- trigonal Cu2InAlO4 (space group P-3m1, trigonal), neutral Al_{In} center, 32-atom cell, from the pure elements: DFT (PBEsol) formation energy E_f -4.22 eV
- tetragonal MoGeSi (110) (space group I4mm, tetragonal), 11.5 Å film: PET-OMat-S (machine-learned potential) surface formation energy 1.66 J/m2
- monoclinic Cu2SnS3 (010) (space group Cc, monoclinic), 11.3 Å film: r2SCAN meta-GGA calculated VBM–CBM gap 0.24 eV
- 1T-HfS2 (space group P-3m1), sheet, 2 layers: GLLB-SC (remark: doubtful: the result may have an error that comes from the set-up or the analysis) electron effective mass 0.44 m0
- MoPt2, (001) film, about 12 Å thick, with Ni for the outermost Pt: r²SCAN+rVV10 calculated VBM–CBM gap 0.00 eV
- gamma-InSe (space group R3m), sheet, 1 layer: PBE+D3(BJ) cleaving energy 0.30 J/m2
- dhcp Al (space group P63/mmc, hexagonal), neutral V_{Al} center (site 1 of 2), 36-atom cell: r2SCAN meta-GGA mean outward displacement of first-shell atoms from the defect site -0.031 Å, displacement d_max of the most displaced host atom 0.035 Å
- cassiterite (SnO2), neutral V_{O} center, 24-atom cell: HSE06@PBE calculated largest E_g near the Fermi energy 1.549 eV, calculated HOMO-LUMO energy gap ΔE_HL 1.549 eV [expt.: undoped SnO2 (rutile, P42/mnm): band gap 3.8 eV (powder, UV-vis-NIR diffuse reflectance)]
- monoclinic YScAlN3 (space group C2/m, monoclinic), neutral V_{Sc} center (site 1 of 2), 36-atom cell: DFT (PBE) (remark: doubtful: the moment doesn't fit the electron count, so bands are partly filled on this k-mesh) total magnetic moment per cell 1.128 Bohr magnetons, maximum spin magnetic moment on a single atom 0.196 Bohr magnetons
- trigonal AuCuSb2 (10-10) (space group P-3m1, trigonal), 7.4 Å film: r2SCAN meta-GGA (remark: doubtful: it includes the strain energy of another functional's geometry) surface formation energy 0.29 J/m2
- CuPt-ordered Ga2PAs (space group R3m), (11-20) surface, 6.0 Å film: DFT (PBE) surface formation energy 0.67 J/m2
- L12 AuCu3, neutral Au_{Cu} center, 32-atom cell: r2SCAN meta-GGA density of states within about 0.4 eV of the Fermi energy 0.274 states/eV per atom